First-principles data

Q: What does r²SCAN give for CuAu-type GaInP$_{2}$ (P = 1.5 GPa)?
A: The V/N is 22.5 Å³ per atom.

Q: What does MACE-MPA-0 (machine-learned potential) give for Sr3CaPtO6 in R-3c?
A: The formation enthalpy is -2.46 eV/atom.

Task: estimate the LDA result for tetragonal Ti$_{3}$Ru$_{5}$RhAl$_{3}$ in #99 (remark: doubtful: it includes the strain energy of another functional's geometry).
Answer: formation enthalpy -0.74 eV/atom

Task: estimate the PBE+D3(BJ) result for rhombohedral CuHFCl in #160 ((0001) biaxial strain, ε = +2%).
Answer: m$_{e}$* 0.36 m_e

Task: estimate the vdW-DF result for CsCl-type CoHf (remark: not the ground state; doubtful: the cell isn't fully relaxed).
Answer: DOS within ~0.2 eV of E$_{F}$ 0.825 states/eV per atom, average Fermi velocity 3.797 10⁵ m/s, spin polarisation in the vicinity of the Fermi level 4.06 % and maximum local spin moment 0.964 μ_B

Task: estimate the r²SCAN result for tetragonal Ga$_{5}$PSb$_{4}$ in #123 (P = 3 GPa) (remark: doubtful).
Answer: DOS within ~0.2 eV of E$_{F}$ 0.415 states/eV per atom

Task: estimate the PBEsol result for rhombohedral CuTiS$_{2}$ in #166 (fixed CuCrS$_{2}$ cell).
Answer: mean nearest-neighbour distance 2.139 Å and average Ti-site bond length (6 nearest neighbors) 2.403 Å

Q: What does CHGNet 0.3.0 (machine-learned potential) give for alpha-quartz GeO2 in P3221 (-0.75% biaxial strain in the (11-20) plane)?
A: The V/N is 14.3 Å³ per atom.
Measurements on unstrained GeO2 (P3121) find a volume of 13.54 Å³/atom (298 K, diffraction).

Task: estimate the r²SCAN result for trigonal Ba$_{3}$Si$_{6}$N$_{2}$O$_{12}$ in #147 ([1$\bar{1}$00] axis strained uniaxially by -1%).
Answer: V/N 13.8 Å³ per atom

Q: What does rigid-ion Morse (force field) give for tausonite (strontium titanium trioxide) ((001) biaxial strain, ε = -4.5%)?
A: The energy relative to the unstrained structure is 45.87 meV atom⁻¹ and the half-trace of the in-plane stress tensor (compression negative) is -14.63 GPa.

Q: What does PBEsol give for hexagonal cadmium monosulfide (CdS) in #194?
A: The total energy per atom referenced to the zinc-blende (B3) structure is 127.7 meV atom⁻¹.

Q: What does LDA give for NiAg in Cmmm (remark: doubtful)?
A: The DOS within ~0.2 eV of E$_{F}$ is 1.005 states/eV per atom and the spin polarisation in the vicinity of the Fermi level is -20.90 %.